First-principles data

monoclinic Al2GaIn5N4Sb4 (space group Pm, no. 6) by DFT (PBEsol) → formation energy per atom 0.1 eV/atom
monoclinic VPbO3 (space group P21/m, no. 11), NM calculation by HSE06 hybrid DFT (remark: doubtful: it includes the strain energy of another functional's geometry) → energy difference E − E_FM (reference initialized as FM) 1116 meV per V atom
hexagonal CoMoGe (space group P63/mmc, no. 194), at 6 gigapascals by vdW-DF-C09 (remark: doubtful: it includes the strain energy of another functional's geometry) → enthalpy with the Pnma phase taken as zero 76.10 meV/atom
hexagonal Co2Rh3Mo (space group P-6m2, no. 187) by PET-OMat-S (machine-learned potential) → bulk modulus B_0 193 GPa
cubic TlRhRuTi (space group F-43m, no. 216) by MS1 → density of states within about 0.2 eV of the Fermi energy 0.185 states/eV per atom, mean carrier speed at the Fermi energy 2.947 10⁵ m/s
tetragonal In5LiS4Se4 (space group P-42m, no. 111) by PET-OMAD-S (machine-learned potential) → volume per atom 26 A^3/atom
TiCl2 (space group Fmm2), +1% biaxial strain in the (010) plane by r²SCAN+D3(BJ) → orientationally averaged effective hole mass (harmonic average) 1.291 m_0, energy difference ΔE with respect to the unstrained lattice 2.111 meV/atom, mean in-plane stress σ_∥ (positive = tensile) 1.729 GPa
triclinic C4H6N4O3Se2 (space group P-1, no. 2), at 1 gigapascals by rVV10 → volume per atom 11 A^3/atom
rhombohedral magnesium metagermanate (space group R3, no. 146), (0001) biaxial strain, ε = -1.2% by r2SCAN meta-GGA (remark: doubtful) → orientationally averaged effective hole mass (harmonic average) 2.586 m_0
monoclinic Ir3Fe2 (space group C2/m, no. 12), ++− spin pattern by DFT-LDA → computed VBM–CBM gap 0.0 eV
orthorhombic PtCu3Ag3 (space group Cmcm, no. 63), (100) biaxial strain, ε = +0.5% by PET-OMat-S (machine-learned potential) → energy difference ΔE with respect to the unstrained lattice 0.280 meV/atom, mean in-plane stress σ_∥ (positive = tensile) 0.601 GPa
K5AgO2Te (space group P4/mmm) by r2SCAN meta-GGA → elastic-constant Debye temperature T_D 212.8 K
AlInB8P6Sb4 (space group Pm), -1% uniaxial strain along [010] by M06-SX → computed direct band gap 0.803 eV
monoclinic HFeOSe (space group Pm, no. 6), (010) biaxial strain, ε = -1% by DFT (PBEsol) → total magnetic moment per atom 0.0 μ_B/atom
cubic La3Te4 (space group I-43d, no. 220), under uniaxial strain of +2% in the [110] direction by r2SCAN meta-GGA → volume per atom 33 A^3/atom [lab value: unstrained La3Te4 (I-43d): volume 31.88 Å³/atom (diffraction)]
tetragonal MnTl2SiSe4 (space group I-42m, no. 121) by HSE06 hybrid DFT → formation energy per atom -0.7 eV/atom
rhombohedral Na6BaP (space group R-3m, no. 166) by WC → density of states within about 0.2 eV of the Fermi energy 0.381 states/eV per atom
tetragonal AlNa2BSe4 (space group I-4, no. 82) by vdW-DF2 → conduction-band effective mass 0.23 m_0
GaAlAs2 (space group P63mc) by mTASK → computed VBM–CBM gap 0.3 eV
ZrNiZnSi2 (space group I-4m2) by DFT (PBEsol) → frequency of the lowest Γ-point optical mode (negative values denote imaginary frequencies) 146.2 cm⁻¹
tetragonal Al3Co2Fe2Si (space group P4/mmm, no. 123), ordered P4/mmm structure with 17% unlike-atom pairs by DFT (PBEsol) → cell length a 2.814 Å, cell parameter along the c axis 22.48 Å, ρ_calc 6.317 g/cm3, average nearest-neighbour interatomic distance 2.404 Å
L21 AlCo2Nb, under uniaxial strain of -1.5% in the [001] direction by DFT-LDA → density of states within about 0.2 eV of the Fermi energy 0.758 states/eV per atom, mean carrier speed at the Fermi energy 2.265 10⁵ m/s, spin polarization near E_F 2.89 %, max. atomic spin moment m_s 0.804 Bohr magnetons [lab value: unstrained AlCo2Nb (Fm-3m): ordered moment 0.67 μB (for Co)]
tetragonal CoTeO (space group P4/nmm, no. 129) by PBEsol+DMFT → long-time d-shell moment in the paramagnet (maximum over sites) 0.786 Bohr magnetons, max. d-shell μ_inst 1.643 Bohr magnetons, mass enhancement factor 2.099
tetragonal CdPt3Mg4 (space group P4/mmm, no. 123) by HSE06 hybrid DFT → density of states within about 0.2 eV of the Fermi energy 0.214 states/eV per atom